When BiTaSe4 (P-6m2) ((0001) in-plane biaxial strain of +3%, no out-of-plane cell relaxation) is calculated with LDA, the theoretical energy band gap is 0.0 eV.
We ran LDA on La4MgOS6 (P6_3mc) (uniaxially strained by +3% along [0001]) and found that its theoretical energy band gap is 2.7 eV.
When NiCu3Al4 (P4/mmm) (under biaxial strain of +1.5% in the (110) plane) is calculated with SCAN, the theoretical energy band gap is 0.0 eV.
When ordered Mg0.4Cd0.2Zn0.4Te (Imm2) (under biaxial strain of +0.75% in the (010) plane) is calculated with PBEsol, the theoretical energy band gap is 1.3 eV.
When SrMn2As2 (P-3m1) (spins ferromagnetic) is calculated with HSE06, the theoretical energy band gap is 0.0 eV.
We ran GLLB-SC on GeSiN2O (Cm) (+1.2% uniaxial strain along [001]) and found that its theoretical energy band gap is 5.8 eV.
When Bi4AsO4Br (C2/m) (0.5 GPa) is calculated with r2SCAN, the theoretical energy band gap is 0.4 eV.
When TaCrN2 (P-6m2) (at 6 GPa) is calculated with r2SCAN, the theoretical energy band gap is 0.0 eV.
We ran PBE on MoMn3O8 (P2/m) (+1% biaxial strain in the (001) plane) and found that its theoretical energy band gap is 0.0 eV.
When Al3GaP4 (P-43m) (+1.5% uniaxial strain along [001]) is calculated with HSE06@PBE, the theoretical energy band gap is 2.3 eV.
When cubic zirconia (Fm-3m) (4 GPa) is calculated with HSE06@PBE, the theoretical energy band gap is 5.4 eV. Experiment gives ZrO2 (cubic fluorite, Fm-3m) at ambient pressure a band gap of 5.8 eV (indirect).
We ran GW (G₀W₀@PBE) on ordered Mg0.5Zn0.5O (R-3m) (ε = +2.4% along [0001], all other strain components zero) and found that its theoretical energy band gap is 3.9 eV. Experiment gives Mg0.5Zn0.5O (alloy, P63mc) a band gap of 4.5 eV (film).
We ran HSE06@PBE on PbCdSe2 (P3m1) and found that its theoretical energy band gap is 1.5 eV.
We ran r2SCAN on Pt6Ge2Si (P-6) (under biaxial strain of -2.4% in the (11-20) plane) and found that its theoretical energy band gap is 0.0 eV.
When Ga2TeS (P-6m2) (-1.5% biaxial strain in the (0001) plane) is calculated with HSE06, the theoretical energy band gap is 0.7 eV.
When InPS4 (I-4) (uniaxially strained by +2% along [100]) is calculated with PBE, the theoretical energy band gap is 2.4 eV. Experimentally, unstrained InPS4 (I-4) has a band gap of 3.44 eV.